According to DD-RSH-CAM with spin-orbit coupling, RaSr2I6 (space group P-31m, trigonal) has a calculated energy band gap of 6.10 eV.
At the HSE06 hybrid DFT level, Zr3Se4S2 (space group C2/m, monoclinic) shows a calculated energy band gap of 1.34 eV.
At the HSE06 hybrid DFT level, K2MgH4 (space group I4/mmm, tetragonal) shows a calculated energy band gap of 4.50 eV.
At the r²SCAN+rVV10 level, TlAl2PS6 (space group I4/mcm, tetragonal) shows a calculated energy band gap of 2.11 eV.
At the r²SCAN+D3 level, magnesium difluoride (space group I4_1/amd, tetragonal) shows a calculated energy band gap of 8.09 eV. Experimentally, MgF2 (P42/mnm) has an optical gap of 11.8 eV (single crystal, approximate one-photon absorption edge).
According to HSE06 hybrid DFT, copper monoiodide (space group P3m1, trigonal) has a calculated energy band gap of 1.52 eV. In the lab, CuI (F-43m) shows a band gap of 3.1 eV (approximate value).
According to HSE06 hybrid DFT, BAsS4 (space group I-4, tetragonal) has a calculated energy band gap of 2.29 eV.
According to TASK, Zn3SnO2N2 (space group Pm) has a calculated energy band gap of 0.63 eV.
At the r²SCAN+rVV10 level, BaSn2As2 (space group R-3m, rhombohedral) shows a calculated energy band gap of 0.00 eV.
According to DFT (PBE), KWF7 (space group R3m, rhombohedral) has a calculated energy band gap of 4.36 eV.
At the HSE06 hybrid DFT level, MgSn2F6 (space group P2_1/c, monoclinic) shows a calculated energy band gap of 5.00 eV.
According to r²SCAN+rVV10, CuTa2S4 (space group Pmc2_1, orthorhombic) has a calculated energy band gap of 0.00 eV.
According to HSEsol, LuCu2ScS4 (space group P3m1, trigonal) has a calculated energy band gap of 2.04 eV.
According to DFT (PBE), ScCoSi (space group Pnma, orthorhombic) has a calculated energy band gap of 0.00 eV.
At the HSE06 hybrid DFT level, NaCuTe (space group P-43m, cubic) shows a calculated energy band gap of 1.76 eV.
According to DD-r²SCANH with spin-orbit coupling, Rb2Ac2SeS3 (space group Pm, monoclinic) has a calculated energy band gap of 4.27 eV.
According to HSE06 hybrid DFT, BiCmCl6 (space group P-3, trigonal) has a calculated energy band gap of 4.73 eV.
At the HSE06+D3 level, SrBiSe2F (space group P4/nmm, tetragonal) shows a calculated energy band gap of 0.91 eV.
At the r²SCANh level, beta-lithium metatitanate shows a calculated energy band gap of 4.50 eV.
At the DFT (PBE) level, NdTeBr (space group Pmmn, orthorhombic) (remark: 4f levels left out) shows a calculated energy band gap of 1.59 eV.
At the HSE06 hybrid DFT level, BaMgSn2S6 (space group P1, triclinic) shows a calculated energy band gap of 3.04 eV.
According to r²SCAN+rVV10, RbNi(SeH)Se (space group Pnma, orthorhombic) has a calculated energy band gap of 0.61 eV.
According to PBE+U, chromium(III) vanadate (space group P-42_1m, tetragonal) has a calculated energy band gap of 0.62 eV. As measured, CrVO4 (orthorhombic CrVO4-type (phase III), Cmcm) has a band gap of 2.62 eV (powder, 300 K, optical absorption).
According to HSE06 hybrid DFT, barium diazide (space group P2_1/m, monoclinic) has a calculated energy band gap of 5.10 eV.
At the HSE06 hybrid DFT level, Lu2YO3F3 (space group P-3m1) shows a calculated energy band gap of 6.72 eV.
According to HSE06 hybrid DFT, sodium fluoride (space group Cmcm, orthorhombic) has a calculated energy band gap of 8.15 eV. In experiments on NaF (NaCl structure, Fm-3m), the band gap is 11.6 eV.
At the r²SCAN+rVV10 level, K2PuCl6 (space group C2/m, monoclinic) shows a calculated energy band gap of 1.16 eV.
According to r²SCAN+rVV10, RbCrI3 (space group P-1, triclinic) has a calculated energy band gap of 1.16 eV.
At the r2SCAN meta-GGA level, RbSrPa2O6 (space group P21/m) shows a calculated energy band gap of 0.00 eV.
At the HSE06 hybrid DFT level, AgBS3 (space group Cc) shows a calculated energy band gap of 2.33 eV.
At the HSE06 hybrid DFT level, MgZrPt2Sb2 (space group P-4m2, tetragonal) shows a calculated energy band gap of 0.44 eV.
According to r2SCAN meta-GGA, K4Ge2Os2O11 (space group R-3m, rhombohedral) has a calculated energy band gap of 1.15 eV.